Computed values

r2SCAN predicts that SrCaCd2 in Fm-3m (constrained to the SrCaAg2 lattice) has a lowest optical phonon frequency at Γ (imaginary shown as negative) of 70.19 cm-1, an EPC constant λ of 0.358 and an electron mean free path (EMFP) at room temperature of 8.150 nm. revTPSS predicts that In3AlP3Sb in R3m (remark: doubtful: it includes the strain energy of another functional's geometry) has a formation energy of -0.16 eV/atom. PBEsol+D3(BJ)+SOC predicts that Ga2AlPAs2 in I-4m2 (at a pressure of 1 GPa) has a calculated band gap of 1.26 eV. LDA predicts that GaAl3N4 in Pmn21 (remark: doubtful: it includes the strain energy of another functional's geometry) has a formation energy of -1.54 eV/atom. HSE06 predicts that Na2Pd3O4 in Immm (-2% uniaxial strain along [001]) has a longest Na–neighbour distance in the first coordination sphere of 2.348 angstrom and an average transverse strain of 0.235 %. Experiment gives Ge3Si7 (alloy, Fd-3m) a highest zone-centre phonon of 499 cm⁻¹ (film, Raman). SevenNet-l3i5 (machine-learned potential) gives Ge3Si7 in Imm2 (remark: without LO-TO splitting) a highest optical phonon frequency at Γ of 442 cm-1. HISS gives TiSi2C3 in P3m1 a calculated band gap of 1.81 eV. BEEF-vdW gives MgScPt in Cmcm (-3% (001) biaxial strain) a calculated band gap of 0.00 eV.